First-principles data

NaAlSe2 (space group I-42d), +1.6% uniaxial strain along [110]
functional: SCAN+rVV10
CBM effective mass: 0.24 m0

Pb4ZnSeTe4 (space group I4/mmm)
functional: DFT (r2SCAN)
heat of formation: -0.44 eV/atom

MnS2 (manganese disulfide) (space group R-3m)
functional: TM
highest spin moment of any atom: 2.925 μB
experiment: MnS2 (pyrite, Pa-3): ordered moment 5 μB (for Mn)

C7H6Cl4N2O2 (space group Cc)
functional: DFT (r2SCAN)
computed band-gap energy: 3.06 eV

ordered CsMg0.5Cd0.5Sb0.75As0.25 (space group Fmm2), at 2 GPa
functional: mBJ
CBM effective mass: 0.26 m0

Na6Si2O7 (sodium pyrosilicate) (space group P2/c), +1% biaxial strain in the (001) plane
functional: hybrid DFT (HSE06)
computed smallest direct gap: 5.127 eV

Sr7In3O2 (space group Cmmm), -2% uniaxial strain along [100]
functional: DFT (PBEsol)
D(E) averaged from about 0.4 eV below to about 0.4 eV above EF: 0.455 states/eV per atom
strain energy Es: 1.956 meV/atom
stress along the uniaxial loading direction (positive for tension): -1.117 GPa

TiNb2Ru4Al (space group R-3m)
functional: hybrid DFT (HSE06)
average volume per atom: 14.6 A^3/atom

orthorhombic SiSe2 (space group Ibam)
functional: DFT-LDA
lowest zone-center optical phonon frequency (negative if imaginary): 49.27 cm^-1

MoRuCoAl (space group Pmmm), on the lattice of TaRuCoAl
functional: PBEsol+DMFT
computed band-gap energy: 0.00 eV

TiMoSi2C4 (space group P3m1)
functional: PET-OMat-S (machine-learned potential)
Voigt–Reuss–Hill shear modulus: 73.53 GPa
VRH Young's modulus: 195.2 GPa
elastic stiffness c11: 318.2 GPa
elastic stiffness c12: 113.8 GPa
elastic stiffness c13: 115.5 GPa
elastic stiffness c33: 373.8 GPa

rock-salt zirconium mononitride
functional: optB86b-vdW
average volume per atom: 12.0 A^3/atom
experiment: volume 11.99 Å³/atom (diffraction)